First-principles data

Within LDA, the (010) surface of NbWO4 (Cmmm) (7.0 Å film) is found to have a workfunction of 5.52 eV.
The (11-20) surface of Ga3P2As (P3m1) (3.9 Å film) was studied in HSE06@PBE, where its calculated smallest valence-to-conduction band gap at the same k-point equals 2.663 eV.
CaCdPb (#189) was studied in PBE, where its density of states within about 0.2 eV of the Fermi energy equals 0.204 states/eV per atom.
Within r2SCAN, V(N)× (site 2 of 4) in alpha-trisilicon tetranitride (28 atoms/cell) is found to have a total spin magnetic moment of the cell of 1 Bohr magnetons and a largest atomic spin magnetic moment of 0.112 Bohr magnetons.
The (10-10) surface plane of SiGe5C6 (#157) (9.5 Å slab) was studied in PBEsol, where its avg. NN distance r_NN equals 1.725 Å, its slab thickness d between the centres of the outermost atoms equals 8.362 Å and its separation of the closest pair of atoms equals 1.346 Å.
Within vdW-DF2, N substituting for S in 1T-TiS2 (P-3m1) (under +1.5% of biaxial strain in the (0001) plane, 1 in 18) (remark: doubtful: the average over energy may be far from the value at the Fermi level itself, and can even change the other way) is found to have a density of states within about 0.4 eV of the Fermi energy of 0.162 states/eV per atom.
A (010) film of TiSi2 (about 10 Å thick, with Ge for the outermost Si) was studied in PBE, where its density of states within about 0.2 eV of the Fermi energy equals 0.522 states/eV per atom.
Within LDA, the (110) surface plane of Cd2SSe (#123) (8.3 Å slab) is found to have a workfunction of 5.27 eV.
Lu2TaNbO8 (#3) was studied in PBE (remark: doubtful), where its ΔE_f equals -3.16 eV atom⁻¹.
Ge(Sb) (6-fold site) in a sheet of antimony(III) selenide (6.25% Ge-doped) was studied in PBEsol, where its electron affinity equals 5.08 eV.
Within r2SCAN, Mn(Li)× (site 2 of 3) in layered Li2MnO3 (36 atoms/cell) is found to have a total spin magnetic moment of the cell of 4.013 Bohr magnetons and a largest atomic spin magnetic moment of 3.840 Bohr magnetons.
Within PBEsol, lead zirconate titanate 50/50 (#123) is found to have a ΔE_f of -2.42 eV atom⁻¹.
Within rev-vdW-DF2, a 2D sheet of gray arsenic (#166) (4 monolayers) is found to have an avg. NN distance r_NN of 2.540 Å, a distance between the outermost atomic planes of 12.09 Å and an avg. interlayer spacing of 3.586 Å.
TlSe-type thallium indium sulfide was studied in PET-OMAD-S (machine-learned potential), where its volume equals 24.8 Å³ per atom. Measurements on TlInS2 (P63/mmc) find a volume of 23.63 Å³/atom (diffraction).
MnCoCuAl (#99) was studied in PBE (remark: not the ground state), where its density of states within about 0.2 eV of the Fermi energy equals 0.458 states/eV per atom, its average Fermi velocity equals 4.570 10⁵ m/s, its spin polarisation of the electronic states near the Fermi level equals -2.15 %, its largest atomic spin magnetic moment equals 3.310 Bohr magnetons, its G_H equals 65.27 GPa and its Young's modulus E in the Hill approximation equals 169.7 GPa.
Within revPBE, the (001) surface plane of AuIn2Sn2 (#12) (12.7 Å slab) is found to have a density of states within about 0.2 eV of the Fermi energy of 0.501 states/eV per atom.
The (100) surface plane of D023 zirconium trialuminide (8.0 Å slab) was studied in PBEsol, where its workfunction equals 4.31 eV. In experiments on ZrAl3 (phase not stated), the work function is 3.31 eV (1400 K, approximate).
The (11-20) surface of CoAg (P-6m2) (5.3 Å film) was studied in PBEsol, where its E_surf equals 1.34 J/m^2.
V(Sb)× (next to 1 Al and 3 In) in InGaAlSb3 (#156) (24-atom supercell, referenced to the pure elements) was studied in PET-OMat-S (machine-learned potential), where its defect formation enthalpy ΔH_f equals 1.99 eV.
Within PBEsol, Sr(Lu) in zircon-type lutetium orthophosphate (#141) (1-in-6 replacement) is found to have a substitution energy E_sub of 4.59 eV.
Within PBE, InAlO3 (#155) is found to have a calculated E_gap of 2.56 eV.
The (010) surface plane of Rb4PdPtC4 (#12) (8.0 Å slab) was studied in PBEsol, where its avg. NN distance r_NN equals 2.077 Å, its slab thickness d between the centres of the outermost atoms equals 5.280 Å and its separation of the closest pair of atoms equals 1.271 Å.
Within PBEsol, In(Cd) (next to 6 Cd, 1 Ge and 1 Si) in Ca2Cd6SiGe (#99) (16.7% In-doped) is found to have a lattice parameter a of 6.141 Å, a lattice constant c of 6.082 Å, an average distance from the dopant site to its 8 nearest neighbors of 2.959 Å and a change in average atomic volume of 0.827 %.
Within r2SCAN, the (001) surface plane of C49 zirconium disilicide (7.4 Å slab) (remark: doubtful: it includes the strain energy of another functional's geometry) is found to have an E_surf of 1.57 J/m^2.